Compound  Symmetry  System  Theory  Remark  Result  experiment
HfVSe4  P2/m  sheet, 2 layers  PBE+D3(BJ)  -  work function 5.37 eV  -
rock salt thorium mononitride(001)  Fm3̄m, no. 225  10.2 Å film  DFT (PBEsol)  -  work function 2.18 eV  ThN (Fm-3m): work function = 3.1 eV
CdI2-type hafnium disulfide  -  Sb dopant on a Hf site, under +3% of biaxial strain in the (0001) plane, 1 in 9  MACE-MPA-0+D3(BJ) (machine-learned potential)  -  substitution energy 4.34 eV  -
rhombohedral GaAl₃As₃Bi  R3m, no. 160  Sn dopant on a Ga site, 1 in 4  DFT-LDA  -  calculated gap between filled and empty levels 0.000 eV  -
hexagonal TiMoN₂  P6₃/mmc, no. 194  vanadium dopant on a Mo site, 1 in 8  DFT (PBE)  -  substitution energy -0.87 eV  -
tetragonal Mo₂Cr(110)  I4/mmm, no. 139  8.7 Å film  DFT (PBE)  doubtful  work function 4.61 eV  -
KNaSe  Pnma  Cd substituting for Na, 12.5% Cd  DFT (PBE)  -  lattice constant a 8.157 Å; lattice constant b 4.824 Å; lattice constant c 8.884 Å; mean distance from the doped site to its 4 nearest neighbours 2.995 Å; change in volume per atom 1.123 %  -
monoclinic HfSn₂Se₆  C2/m, no. 12  -  DFT (PBEsol)  doubtful: it includes the strain energy of another functional's geometry  energy of formation -0.67 eV per atom  -
orthorhombic Pb₅S₃Se₂(010)  Immm, no. 71  6.1 Å film  DFT (PBEsol)  doubtful: it includes the strain energy of another functional's geometry  surface energy 0.18 J/m²  -
rock-salt RbCl  Fm-3m  (001) surface, 16.3 Å film  DFT (PBEsol)  -  ionization potential 6.05 eV  -
orthorhombic TaNbP₂  Imm2, no. 44  -  r2SCAN meta-GGA  -  energy of formation -1.06 eV per atom  -
monoclinic Sb₂SeTe₂  Pm, no. 6  two-dimensional (2D) nanosheet, 1 layer  HSE06@PBE  -  calculated smallest direct gap 1.240 eV  bulk Sb2SeTe2 (alloy, R-3m): band gap = 0.38 eV (4.2 K, infrared transmission)
orthorhombic YScAl₂Ga₂N₆  Pmm2, no. 25  -  DFT (PBE)  -  volume 10.6 Å³ per atom  -
tetragonal AgPt  P4/mmm, no. 123  -  PET-OMAD-S (machine-learned potential)  doubtful: the cell and its end members may not have kept one structure  energy of mixing from Pt and Ag in the Fm-3m structure 67.29 meV/atom  -
triclinic Ga₂AlAs₃  P1, no. 1  -  DFT (PBEsol)  -  lattice constant a 4.027 Å; lattice constant b 6.962 Å; lattice constant c 10.63 Å  -
orthorhombic AlIn₃P₃As  Amm2, no. 38  -  MACE-MPA-0 (machine-learned potential)  -  energy of mixing from In4P3As and Al4P3As in the Amm2 structure 22.17 meV/atom  -
orthorhombic FeCoPd₂  Pmmm, no. 47  -  PW91  -  density of states within about 0.2 eV of the Fermi level 1.002 states/eV per atom; mean Fermi velocity 2.722 10⁵ m/s; spin polarisation near the Fermi level -72.53 %; largest spin moment on one atom 3.119 μB  -
hexagonal BaCu(101̄0)  P6₃/mmc, no. 194  7.8 Å film  DFT (PBE)  -  surface energy 0.57 J/m²  -
orthorhombic PtSi  Pnma  (010) surface, 3.6 Å film  r2SCAN meta-GGA  -  work function 5.18 eV  PtSi (Pnma): work function = 4.97 eV
cubic Laves phase ZrCo₂  -  -  r2SCAN meta-GGA  -  lattice constant a 6.839 Å  a = 6.933 Å (diffraction)
ferroelectric sodium nitrite(100)  -  8.9 Å film  HSE06 hybrid DFT  -  calculated smallest direct gap 4.375 eV  bulk NaNO2 (Imm2): optical gap = 3.22 eV (77 K, optical absorption onset)
orthorhombic LiInOTe  Pmm2, no. 25  Sn dopant on an In site, 1 in 8  DFT-LDA  -  density of states within about 0.4 eV of the Fermi level 0.184 states/eV per atom  -
monoclinic Os₂P₂NCl(010)  Pc, no. 7  16.8 Å film  DFT-LDA  -  mean distance to the nearest neighbour 2.062 Å; distance between the film's outermost nuclei 17.46 Å; shortest distance between two atoms 1.700 Å  -
monoclinic HZO(010)  Pc, no. 7  5.0 Å film  HSE06@PBE  -  electron affinity 3.20 eV  -
orthorhombic tantalum pentoxide(010)  Cmmm, no. 65  19.5 Å film  PW91  -  calculated smallest direct gap 2.019 eV  bulk Ta2O5 (Amm2): band gap = 4.0 eV (powder, diffuse reflectance)
trigonal In₂GaAs₃  P3m1, no. 156  Sb dopant on an As site (site 2 of 6), 1 in 18  DFT (PBEsol)  -  lattice constant a 4.214 Å; lattice constant c 20.88 Å; mean distance from the doped site to its 4 nearest neighbours 2.765 Å; change in volume per atom 1.331 %  -
monoclinic Hf₃Zr₂C₅  C2/m, no. 12  -  DFT-LDA  -  density of states within about 0.4 eV of the Fermi level 0.157 states/eV per atom  -
orthorhombic La₃ScGe₄Si₄  C222, no. 21  -  DFT (PBE)  -  volume 22.0 Å³ per atom  -
MnP-type nickel monosilicide(001)  Pnma, no. 62  13.8 Å film  SevenNet-l3i5 (machine-learned potential)  -  surface energy 1.68 J/m²  -
orthorhombic HfMoSi(001)  Pnma, no. 62  8.1 Å film  DFT (PBEsol)  -  surface energy 2.67 J/m²  -
Mg5Zn2O7  C2/m  -  MACE-MPA-0 (machine-learned potential)  -  energy of formation -2.43 eV per atom  -
orthorhombic AuInAsCl(100)  Pmn2₁, no. 31  4.1 Å film  DFT (PBE)  -  surface energy 0.02 J/m²  -